{"formula": "HfZrS3Se", "sg": "Pm", "case": "+1% uniaxial strain along [001]", "xc": "HSE06+D3", "remark": "without LO-TO splitting", "ω_max(Γ) [cm^-1]": 324}
{"formula": "monoclinic zirconium trisulphide", "sg": "No. 11", "case": "+3% uniaxial strain along [010], other dimensions held", "xc": "HSE06+D3(BJ)", "remark": "without LO-TO splitting", "ω_max(Γ) [cm^-1]": 557, "experimental value": "unstrained ZrS3 (P21/m): highest zone-centre phonon = 530 cm⁻¹ (Raman)"}
{"formula": "trigonal ordered Zr0.5Ti1.5BS", "sg": "No. 156", "xc": "SevenNet-0 (machine-learned potential)", "remark": "without LO-TO splitting", "ω_max(Γ) [cm^-1]": 522}
{"formula": "GePTe3", "sg": "R-3", "case": "-1.5% biaxial strain in the (0001) plane", "xc": "rVV10", "remark": "without LO-TO splitting", "ω_max(Γ) [cm^-1]": 268}
{"formula": "orthorhombic ordered In0.2Al0.8As0.8Sb0.2", "sg": "No. 44", "xc": "DFT-r2SCAN", "remark": "without LO-TO splitting", "ω_max(Γ) [cm^-1]": 373}
{"formula": "tetragonal NbAg4", "sg": "No. 87", "case": "-3% biaxial strain in the (001) plane", "xc": "PET-OMAD-S (machine-learned potential)", "remark": "without LO-TO splitting", "ω_max(Γ) [cm^-1]": 197}
{"formula": "monoclinic PtSBr2", "sg": "No. 11", "case": "+1% biaxial strain in the (100) plane", "xc": "r²SCAN+rVV10", "remark": "without LO-TO splitting", "ω_max(Γ) [cm^-1]": 390}
{"formula": "rhombohedral CaIn2PbBr6", "sg": "No. 146", "case": "-1.5% uniaxial strain along [0001]", "xc": "DFT-r2SCAN", "remark": "without LO-TO splitting", "ω_max(Γ) [cm^-1]": 183}
{"formula": "tetragonal In2Ga2BSb5", "sg": "No. 119", "xc": "DFT-PBEsol", "remark": "without LO-TO splitting", "ω_max(Γ) [cm^-1]": 443}
{"formula": "tetragonal CoPt2Ni", "sg": "No. 123", "xc": "HISS", "remark": "doubtful; without LO-TO splitting", "ω_max(Γ) [cm^-1]": 241}
{"formula": "rhombohedral Nb2AuC", "sg": "No. 166", "xc": "DFT-r2SCAN", "remark": "without LO-TO splitting", "ω_max(Γ) [cm^-1]": 638}
{"formula": "Ga5N2P2Sb", "sg": "R3m", "xc": "DFT-r2SCAN", "remark": "without LO-TO splitting", "ω_max(Γ) [cm^-1]": 635}
{"formula": "tetragonal ZrNi2B2", "sg": "No. 139", "xc": "DFT-PBEsol", "remark": "without LO-TO splitting", "ω_max(Γ) [cm^-1]": 671}
{"formula": "monoclinic ordered K0.5Na0.5TlBr2", "sg": "No. 10", "xc": "DFT-PBEsol", "remark": "without LO-TO splitting", "ω_max(Γ) [cm^-1]": 140}
{"formula": "tetragonal BaPdGe3", "sg": "No. 107", "case": "-3% uniaxial strain along [110], other dimensions held", "xc": "DFT-PBEsol", "remark": "without LO-TO splitting", "ω_max(Γ) [cm^-1]": 218}
{"formula": "cubic GaAg3", "sg": "No. 221", "xc": "rev-vdW-DF2", "remark": "without LO-TO splitting", "ω_max(Γ) [cm^-1]": 156}